Calculated properties

Experimentally, Br6K2Sn (P21/c) has a formation enthalpy of -1214 kJ/mol (at 298 K, by solution calorimetry). When cubic Br$_6$K$_2$Sn is calculated with PET-OMAD-S (machine-learned potential), the formation energy is -1.30 eV/atom.

When Cu2BrI (P3m1) is calculated with DFT-PBEsol, the density is 5.764 g/cm³, the mean distance to the nearest neighbour is 2.464 Å, the lattice constant a is 4.078 Å, the lattice constant c is 6.680 Å and the mean distance from the Br site to its 4 nearest neighbours is 2.461 Å.

When Ga0.4Al0.6N (alloy, wurtzite, P63mc) is measured, the band gap is 4.72 eV (film, 295 K, optical transmission). We ran PBE+D3 on tetragonal ordered Ga$_{0.4}$Al$_{0.6}$N (I-4m2) (under 6 GPa) and found that its calculated band gap is 3.01 eV.

Measurements on unstrained C2FeN2S2 (C2/m) find an ordered moment of 4.95 μB (for Fe, 10 K, neutron powder diffraction). We ran optB88-vdW on triclinic C$_2$FeN$_2$S$_2$ (P-1) (-0.8% (001) biaxial strain) and found that its largest spin moment on one atom is 1.799 μB.

We ran DFT-PBEsol on beta-O$_3$Te (sheared by +2.25% between the [0001] and [11-20] axes) (remark: without LO-TO splitting) and found that its highest zone-center phonon frequency is 788 cm-1.

When tetragonal ordered GeZr$_{0.5}$Ti$_{0.5}$O$_3$ (P4/mmm) is calculated with DFT-PBEsol, the hole mass (harmonic mean over directions) is 1.506 m_e.

When cubic ordered GaAs$_{0.25}$P$_{0.75}$ (P-43m) is calculated with DFT-PBE, the lattice constant a is 5.563 Å, the density is 4.308 g/cm³ and the mean distance to the nearest neighbour is 2.402 Å.

We ran DFT-PBEsol on rock-salt TiN (Fm-3m) (+1% uniaxial strain along [001]) and found that its lowest optical phonon at the zone centre (negative if imaginary) is 504.6 cm⁻¹.

We ran DFT-PBEsol on orthorhombic ordered Cd$_{0.5}$Zn$_{0.5}$Si$_2$O$_5$ (Amm2) and found that its formation energy is -2.29 eV/atom.

We ran DFT-PBE on EuTa2O6 (P4/mmm) (-2.4% biaxial strain in the (001) plane) and found that its lattice constant a is 3.872 Å, its lattice constant c is 8.134 Å, its density is 8.305 g/cm³, its mean distance to the nearest neighbour is 2.048 Å, its shortest distance from O to its first shell of neighbours is 1.926 Å and its longest distance from O to its first shell of neighbours is 2.141 Å.

We ran PET-MAD-S 1.6 (machine-learned potential) on trigonal BInN$_2$ (P3m1) (remark: without LO-TO splitting) and found that its highest zone-center phonon frequency is 1158 cm-1.

When Ca2FeCoO6 (Fm-3m) (on the lattice of Sr2FeCoO6) is calculated with DFT (LDA), the density of states within about 0.2 eV of the Fermi level is 0.407 states/eV per atom, the spin polarisation near the Fermi level is -61.00 % and the largest spin moment on one atom is 2.571 μB.

When rhombohedral C$_3$Ge$_2$Sn$_5$ (R3m) is calculated with DFT (LDA), the volume is 20.1 Å³/atom.

We ran DFT-r2SCAN on Ti3Si3N8 (P-6) (on the lattice of Ge3Si3N8) and found that its calculated smallest direct gap is 2.674 eV.

We ran DFT-PBE on monoclinic NiPd$_4$Pt$_3$Si$_8$ (Pm) and found that its density of states within about 0.4 eV of the Fermi level is 0.259 states/eV per atom.

When MgMn2Se3 (Cmcm) is calculated with DFT-PBE, the hole mass (harmonic mean over directions) is 0.302 m_e and the largest spin moment on one atom is 4.020 μB.

We ran DFT-PBEsol on rhombohedral GaInO$_3$ (R32) (-0.75% [0001] uniaxial strain) (remark: doubtful) and found that its hole mass (harmonic mean over directions) is 2.499 m_e.

Experiment gives unstrained O2Ti (anatase, I41/amd) a static permittivity of 31. We ran DFT-PBE on anatase O$_2$Ti (I4$_1$/amd) (-0.75% [001] uniaxial strain) and found that its static dielectric constant is 61.9.

We ran HSE06@PBE on rhombohedral ordered In$_{1.5}$Al$_{0.5}$O$_3$ (R3) (-0.8% [0001] uniaxial strain) and found that its calculated smallest direct gap is 3.228 eV.

When trigonal ordered MoS$_{0.25}$Se$_{1.75}$ (P3m1) (-2.4% (0001) biaxial strain) is calculated with GFN1-xTB (tight binding) (remark: doubtful: it relaxed to a cell whose proportions differ from the given one's by over 8%), the energy relative to the unstrained cell is 11.68 meV/atom and the mean in-plane stress, positive in tension is -4.059 GPa.

When chalcopyrite AgAlSe$_2$ (I-42d) is calculated with DFT (LDA) (remark: without LO-TO splitting), the highest zone-center phonon frequency is 365 cm-1.

We ran DFT-PBE on tetragonal F$_6$MnPb (P4/mmm) (remark: doubtful: it includes the strain energy of another functional's geometry) and found that its formation energy is -2.14 eV/atom.

We ran PET-OMAD-S (machine-learned potential) on hexagonal GePdW (P-62m) (remark: without LO-TO splitting) and found that its highest zone-center phonon frequency is 295 cm-1.

Experiment gives SbSn (Fm-3m) a volume of 28.79 Å³/atom (diffraction). We ran DFT-PBEsol on hexagonal SbSn (P6/mmm) and found that its volume is 27.4 Å³/atom.

Measurements on unstrained InSbSe3 (Pnma) find a band gap of 0.92 eV (optical measurement). We ran HSEsol on rhombohedral InSbSe$_3$ (R3m) (+1.5% (0001) biaxial strain, out-of-plane dimension fixed) and found that its calculated band gap is 0.80 eV.

Experimentally, O3Ti2 (Pnma) has a = 7.825, b = 2.851, c = 8.097 Å (powder, X-ray diffraction, on the paper's own axes). Experimentally, O3Ti2 (hexagonal, R-3c) has a density of 4.6 g/cm³ (theoretical density). When Th2S3-type O$_3$Ti$_2$ is calculated with DFT-PBE, the lattice constant a is 7.878 Å, the lattice constant b is 2.852 Å, the lattice constant c is 8.195 Å, the density is 5.184 g/cm³ and the mean distance to the nearest neighbour is 2.053 Å.

We ran PW91 on tetragonal CoMnNi$_3$Pd$_3$ (P-4m2) (+1.5% (100) biaxial strain) and found that its net magnetic moment is 1.06 μB/atom.

When WTiRu2O8 (P2/m) (+1.5% uniaxial strain along [001], other dimensions held) is calculated with DFT-PBEsol, the calculated band gap is 0.00 eV.

When 2H-CuInO2 (P63/mmc) (-3.6% biaxial strain in the (0001) plane, other dimensions held) is calculated with DFT-PBEsol, the lowest optical phonon at the zone centre (negative if imaginary) is 23.94 cm⁻¹.

When hexagonal BrPTi (P-6m2) (-0.75% (0001) biaxial strain) is calculated with vdW-DF2 (remark: without LO-TO splitting), the highest zone-center phonon frequency is 403 cm-1.

When orthorhombic ordered Cs$_{0.5}$Rb$_{0.5}$Fe$_2$As$_2$ (Cmmm) (-3.6% (100) biaxial strain) is calculated with PET-OMat-S (machine-learned potential), the volume is 20.6 Å³/atom.

We ran RPBE on SrCdPCl (Pmm2) and found that its volume is 29.0 Å³/atom.